| Compound | Space group | System | Theory | Remark | Result | experiment |
|---|---|---|---|---|---|---|
| C6H6 | Pbca | - | r2SCAN+D3(BJ) | - | mean atomic volume 9.3 Å3/atom | volume = 10.30 Å³/atom (150 K, diffraction) |
| monoclinic C5H8Cl8V2O5 | P2_1/c | - | PET-OMat-S+D3(BJ) (machine-learned potential) | - | mean atomic volume 15.5 Å3/atom | - |
| tetragonal CoPd4Ni2Au | P4mm | - | MGGAC | - | magnetic moment per atom 0.61 μB/atom | - |
| NbMo2SiC4 | P3m1 | P3m1 order with 40% unlike pairs | DFT-HSE06 | - | theoretical band-gap energy 0.00 eV | - |
| orthorhombic strontium hafnate | Cmcm | - | DFT-r2SCAN | - | mean atomic volume 13.6 Å3/atom | - |
| monoclinic CaPb3Ge2O8 | C2 | uniaxial [010] strain of +0.5% | DFT-PBEsol | - | CBM effective mass 1.27 m0 | - |
| cubic Mn3B7O13Br | - | FM configuration | PBEsol+U | - | magnetic moment per atom 0.62 μB/atom | - |
| trigonal Li7Au2 | P-31m | - | DFT-HSE06 | - | mean atomic volume 17.0 Å3/atom | - |
| SnB2O3F2 | P31m | - | DFT-HSE06 | - | ρ_calc 4.361 g cm⁻³; average nearest-neighbor distance 1.543 Å; lattice parameter a 4.510 Å; lattice constant c 4.892 Å; average distance from the Sn site to its 9 nearest neighbors 2.786 Å | a = 4.507 Å (single crystal, single-crystal X-ray diffraction) |
| WSO6 | - | sheet | DFT-r2SCAN | - | E_form -1.36 eV per atom | - |
| orthorhombic HgZnSe2 | Pmc2_1 | - | PET-OMAD-S (machine-learned potential) | - | compression modulus 56 GPa | - |
| orthorhombic sodium diselenide | Cmce | - | DFT-r2SCAN | doubtful: it relaxed to a cell whose proportions differ from the given one's by over 8% | mean atomic volume 24.8 Å3/atom | - |
| trigonal MgZn3SSe3 | P3m1 | - | DFT (LDA) | - | theoretical band-gap energy 1.75 eV | - |
| monoclinic Mg3Hg3Se5Te | C2/m | - | DFT-PBEsol | - | E_form -0.59 eV per atom | - |
| orthorhombic Cd3GeS3Te | Amm2 | - | PET-OMAD-S (machine-learned potential) | - | mean atomic volume 25.2 Å3/atom | - |
| orthorhombic tin selenide | Pnma | under +3.6% shear between [100] and [010] | rev-vdW-DF2 | - | theoretical E_g^dir 0.698 eV | unstrained SnSe (orthorhombic, Pnma): smallest direct gap = 1.2 eV (300 K) |
| tetragonal Ca3HfTiO7 | I4mm | P = 16 GPa | DFT-r2SCAN | - | lattice parameter a 3.863 Å; lattice constant c 19.18 Å; ρ_calc 5.321 g cm⁻³; average nearest-neighbor distance 2.021 Å; minimum first-shell distance around Ca 2.139 Å; longest Ca bond length in the first coordination shell 2.752 Å | - |
| rhombohedral Be2BO3H | R-3c | (0001) biaxial strain, ε = +3% | r2SCAN+rVV10 | - | directionally averaged hole effective mass (harmonic mean) 1.513 m0; elastic strain energy 20.64 meV per atom; average in-plane normal stress (+ tensile, − compressive) 11.57 GPa | - |
| Ba2Ga2O5 | Imma | - | DFT-PBEsol | - | optical transition energy (median) 8.041 eV | - |
| orthorhombic B5NPAs3 | Imm2 | - | DFT-PBEsol | - | theoretical E_g^dir 0.222 eV | - |
| rhombohedral BaVCl6 | R-3 | up-up-down spin configuration | DFT (LDA) | - | magnetic moment per atom 0.04 μB/atom | - |
| orthorhombic MgPb4Zn2Te7 | Imm2 | - | DFT-r2SCAN | - | ρ_calc 5.689 g cm⁻³; average nearest-neighbor distance 2.896 Å; lattice parameter a 4.607 Å; unit-cell edge length b 4.615 Å; lattice constant c 51.53 Å; average distance from the Pb site to its 4 nearest neighbors 3.130 Å | - |
| Zr3Pd5 | P4/mmm | - | r2SCAN-L | - | theoretical band-gap energy 0.00 eV | - |
| orthorhombic Zr4In2AlGa | Cmmm | (001) biaxial strain, ε = +2% | DFT-r2SCAN | - | lattice parameter a 6.294 Å; unit-cell edge length b 8.776 Å; lattice constant c 12.21 Å; ρ_calc 6.806 g cm⁻³; average nearest-neighbor distance 3.044 Å; minimum first-shell distance around Zr 3.042 Å | - |
| tetragonal Fe8GaC4 | I4/m | - | DFT-PBEsol | - | mean atomic volume 9.4 Å3/atom | - |
| RhNi7 | Fm-3m | -0.8% biaxial strain in the (001) plane | DFT-HSE06 | - | near-Fermi-level density of states (DOS, window half-width ≈ 0.2 eV) 0.362 states/eV per atom; near-E_F spin polarization -25.78 %; maximum atom-resolved spin moment 1.159 μB | - |
| monoclinic Co3PdNi4 | C2/m | (100) biaxial strain, ε = -2% | DFT-r2SCAN | - | magnetic moment per atom 1.08 μB/atom | - |
| orthorhombic MgIr2Si2 | Pmmn | - | DFT-HSE06 | - | near-Fermi-level density of states (DOS, window half-width ≈ 0.2 eV) 0.237 states/eV per atom | - |
| orthorhombic Ba7In3O2 | Cmmm | - | DFT-HSE06 | - | mean atomic volume 33.7 Å3/atom | - |
| tetragonal Gd2AgZn | P4/mmm | (001) biaxial strain, ε = +2% | DFT-HSE06 | - | theoretical band-gap energy 0.00 eV | - |
| hexagonal CaHgSn | P6_3/mmc | - | SG4 | - | near-Fermi-level density of states (DOS, window half-width ≈ 0.2 eV) 0.367 states/eV per atom | - |
| rhombohedral C4Cl3CoO4Pb | R3 | - | rVV10 | doubtful | directionally averaged hole effective mass (harmonic mean) 6.692 m0 | - |